[rSCAN] C15 CaAl2 (Fd-3m): DOS near E_F (about ±0.2 eV) = 0.408 states/eV per atom
[DFT (PBE)] MnFeCo2Pt2Ni2 (P4/mmm), ε_biax = +2.4% in the (001) plane: DOS near E_F (about ±0.4 eV) = 0.997 states/eV per atom, spin polarization near the Fermi level = -29.13 %, maximum spin magnetic moment on a single atom = 3.304 μB, strain energy = 8.632 meV/atom, half-trace of the in-plane stress tensor (compression negative) = 4.227 GPa
[MACE-MPA-0 (machine-learned potential)] MgCoTe2 (P-4m2) (remark: not the ground state): enthalpy of formation = -0.3 eV atom⁻¹
[PBE+D3(BJ)] half-Heusler LiInSn: atomic volume = 25 Å^3/atom; vs expt.: volume = 24.80 Å³/atom (diffraction)
[PBE+D3(BJ)+SOC] 1T-tin disulfide, (0001)-plane biaxial strain: -3.6%, cell clamped out of plane: theoretical minimum direct band gap = 1.897 eV; vs expt.: unstrained SnS2 (P-3m1): smallest direct gap = 2.88 eV (optical measurement)
[DFT (r2SCAN)] W (tungsten) (Fm-3m) (remark: doubtful: the cell is unstable against strain in DFT): single-crystal elastic constant C11 = 22.64 GPa, single-crystal elastic constant C12 = 457.5 GPa, single-crystal elastic constant C44 = -206.4 GPa
[DFT (PBEsol)] HfTi3C3N (R3m): DOS near E_F (about ±0.2 eV) = 0.178 states/eV per atom
[PET-OMAD-S (machine-learned potential)] AuAg2Sn3 (Fmm2), -3% uniaxial strain along [100]: atomic volume = 21 Å^3/atom
[DFT (PBEsol)] NbPt2Te6 (C2/m): a-axis lattice constant = 20.46 Å, cell length b = 3.933 Å, lattice parameter c = 5.709 Å, density = 9.024 g cm⁻³, average nearest-neighbour interatomic distance = 2.709 Å, β angle of the conventional unit cell = 90.16 deg
[PET-OMat-S (machine-learned potential)] Fe5Pt3Ni2 (P4/mmm): enthalpy of formation = -0.1 eV atom⁻¹
[AM05] Ag3Zn (Pm-3m), using the Pt3Zn cell parameters: DOS near E_F (about ±0.2 eV) = 0.259 states/eV per atom, mean magnitude of the group velocity on the Fermi surface = 12.15 10⁵ m/s
[SCAN] In2Mn2O7 (Fd-3m), spin-polarized, FM: total magnetic moment per atom = 0.5 μB/atom